Compound & Symmetry & Case & measured & Method & Result \\
\hline
C8H6F3NO & No. 2 & at 1.5 GPa & C8H6F3NO (P-1) at ambient pressure: volume = 10.30 Å³/atom (150 K, diffraction) & rVV10 & mean atomic volume 8.9 Å³/atom \\
InGaAl5Sb7 & No. 160 & - & - & r2SCAN meta-GGA & mean atomic volume 30.2 Å³/atom \\
W2Rh4CuNi & No. 129 & - & - & MACE-MPA-0 (machine-learned potential) & formation energy -0.17 eV atom⁻¹ \\
PdNS2F6 & No. 65 & - & - & vdW-DF-C09 & near-Fermi-level density of states (DOS, window half-width ≈ 0.2 eV) 0.343 states/eV per atom \\
Sr2GeS3 & No. 15 & - & - & MACE-MPA-0 (machine-learned potential) & formation energy -1.47 eV atom⁻¹ \\
Heusler MnCo2Si & - & biaxially strained by -2.4% in the (001) plane & unstrained MnCo2Si (Heusler, Fm-3m): ordered moment = 3.57 μB (for Mn) & HSE06 hybrid DFT & near-Fermi-level density of states (DOS, window half-width ≈ 0.2 eV) 0.192 states/eV per atom; spin polarization near E_F 77.00 %; largest local spin magnetic moment μ_spin 3.398 μB \\
TeAsBr & No. 11 & - & - & HSE06+D3 & theoretical min. direct gap 1.139 eV; Hill shear modulus 8.64 GPa; E_VRH 22.08 GPa; ΔE relative to C2/m 4.20 meV per atom; Poisson's ratio (Voigt–Reuss–Hill average) 0.278 \\
BaRa2Sc3Si3H3 & No. 146 & - & - & HSE06 hybrid DFT & theoretical min. direct gap 1.658 eV \\
Al6AsN5 & P31m & - & - & HSE06 hybrid DFT & theoretical min. direct gap 4.011 eV \\
pyrochlore-type Sc2Si2O7 & - & - & - & HSE06 hybrid DFT & theoretical band gap 5.67 eV \\
NaLaTi2O6 & No. 123 & uniaxially strained by +1.6% along [110], zero transverse strain & - & r2SCAN meta-GGA & elastic strain energy 2.775 meV per atom; uniaxial stress (+ tensile, − compressive) 5.116 GPa \\
NbCo3 & No. 139 & - & - & optPBE-vdW & near-Fermi-level density of states (DOS, window half-width ≈ 0.2 eV) 1.132 states/eV per atom; average electron speed at the Fermi level 2.418 10⁵ m/s; spin polarization near E_F -19.12 %; largest local spin magnetic moment μ_spin 0.837 μB; magnetocrystalline anisotropy per atom (positive favours an easy axis over an easy plane) 0.033 meV per atom; MAE per unit volume (positive for easy-axis anisotropy) 0.451 MJ/m³ \\